Simulation summary

We ran r2SCAN on Fe<sub>2</sub>Ga<sub>4</sub>Al (P4/mbm, no. 127) and found that its bulk modulus B is 100 GPa.
When HgSnSe (Cmme, no. 67) is calculated with r2SCAN+rVV10, the bulk modulus B is 33 GPa.
We ran r2SCAN on WMo<sub>4</sub>ReC<sub>6</sub> (P-62m, no. 189) and found that its bulk modulus B is 386 GPa.
When Mg<sub>2</sub>BN<sub>2</sub>F (R-3m, no. 166) is calculated with r2SCAN+rVV10, the bulk modulus B is 92 GPa.
When CaMgMo<sub>2</sub>N<sub>4</sub> (P-3m1, no. 164) is calculated with r2SCAN, the bulk modulus B is 248 GPa.
When AlVO(BO3) (P21/c) is calculated with r2SCAN+U, the bulk modulus B is 183 GPa.
When Mg2CrO4 (Fd-3m) is calculated with r2SCAN, the bulk modulus B is 173 GPa.
We ran r2SCAN on CaC2 (P-1) and found that its bulk modulus B is 73 GPa. Experimentally, CaC2 (CaC2-I, tetragonal, I4/mmm) has a bulk modulus of 62 GPa (powder, in situ high-pressure XRD).
We ran r2SCAN+U on Cr<sub>2</sub>Ti<sub>3</sub>SiO<sub>10</sub> (C2, no. 5) and found that its bulk modulus B is 150 GPa.
When Nb<sub>2</sub>Mn (Cmmm, no. 65) is calculated with r2SCAN, the bulk modulus B is 149 GPa.
We ran r2SCAN+U on monoclinic LiYMn₃O₈ (Cm, no. 8) and found that its bulk modulus B is 119 GPa.
When PbPtO2 (Imma) is calculated with r2SCAN, the bulk modulus B is 104 GPa.
We ran r2SCAN on Ga<sub>2</sub>V<sub>2</sub>S<sub>5</sub> (R-3m, no. 166) and found that its bulk modulus B is 33 GPa.
We ran r2SCAN on Zr<sub>3</sub>GeO<sub>8</sub> (I-42m, no. 121) and found that its bulk modulus B is 218 GPa.
We ran r2SCAN on MgZr<sub>2</sub>CN<sub>2</sub> (P-3m1, no. 164) and found that its bulk modulus B is 199 GPa.
When Ti<sub>4</sub>PbSiC<sub>2</sub> (P-6m2, no. 187) is calculated with r2SCAN, the bulk modulus B is 151 GPa.
We ran r2SCAN on Cs<sub>2</sub>Ca<sub>5</sub>ClF<sub>11</sub> (Cmmm, no. 65) and found that its bulk modulus B is 54 GPa.
We ran r2SCAN on NaCl-type GdN and found that its bulk modulus B is 159 GPa.
We ran r2SCAN on Ni2Pt3 (P-3m1) and found that its bulk modulus B is 230 GPa.
When SrRuN (P4<sub>2</sub>/mmc, no. 131) is calculated with PBEsol, the bulk modulus B is 106 GPa.
When MgC<sub>2</sub> (P4<sub>2</sub>/mnm, no. 136) is calculated with r2SCAN, the bulk modulus B is 83 GPa.
We ran r2SCAN+U on zircon-type YCrO<sub>4</sub> and found that its bulk modulus B is 138 GPa. In the lab, YCrO4 (I41/amd) shows a bulk modulus of 136 GPa (zircon, powder, 300 K, high-pressure XRD).
We ran r2SCAN on Hf<sub>2</sub>Mn<sub>4</sub>CuGa<sub>2</sub>C<sub>3</sub> (Cmcm, no. 63) and found that its bulk modulus B is 121 GPa.
When V3Tc2O10 (P42/mnm) is calculated with r2SCAN+U, the bulk modulus B is 257 GPa.